CHGNet 0.3.0 (machine-learned potential) predicts that TiCoSi (space group No. 62) (+2% uniaxial deformation along [100]) has a V/N of 13 Å3/atom.
PBEsol predicts that LiLa2AuO2S2 (space group No. 115) has a V/N of 17 Å3/atom.
PET-OMat-S (machine-learned potential) predicts that BaAl2ZrO6 (space group No. 14) (pressurized to 2.5 GPa) has a V/N of 14 Å3/atom.
PBEsol predicts that Re5Fe (space group Cmmm) has a V/N of 14 Å3/atom.
PBEsol gives Ta2Zn (space group No. 69) (+1% uniaxial deformation along [010]) a V/N of 17 Å3/atom.
MS-B86bl gives ReFe2Si3 (space group No. 65) (remark: doubtful) a V/N of 14 Å3/atom.
rev-vdW-DF2 gives In5GaSe6 (space group Cm) (+1% biaxial strain in the (001) plane) a V/N of 29 Å3/atom.
SG4 gives KBa2BiO5 (space group Immm) (-1.5% biaxial strain in the (010) plane) a V/N of 18 Å3/atom.
PET-OMat-S+D3(BJ) (machine-learned potential) gives SOBr2 (space group P21/c) (at 1 GPa) a V/N of 24 Å3/atom.
r2SCAN predicts that Nb3W2Mo3 (space group No. 71) has a V/N of 16 Å3/atom.
PBEsol gives Mg3Pd3P4 (space group No. 215) a V/N of 19 Å3/atom.
PET-OMat-S (machine-learned potential) predicts that Rh2Ni3 (space group No. 71) (biaxial ε∥ = +0.75%, (001) plane) has a V/N of 12 Å3/atom.
GFN1-xTB (tight binding) predicts that Nb3SnS5Se3 (space group No. 156) (remark: doubtful: it relaxed to a cell whose proportions differ from the given one's by over 8%) has a V/N of 17 Å3/atom.
HSE06+D3 predicts that ordered Sn2Ge2H3Cl5 (space group No. 2) has a V/N of 27 Å3/atom.
r2SCAN predicts that SrMnSb2 (space group No. 129) (biaxial ε∥ = +1.5%, (001) plane) has a V/N of 29 Å3/atom.
PBEsol gives BaNiO2 (space group Cmcm) a V/N of 15 Å3/atom. When it is measured, the volume is 15.66 Å³/atom (diffraction).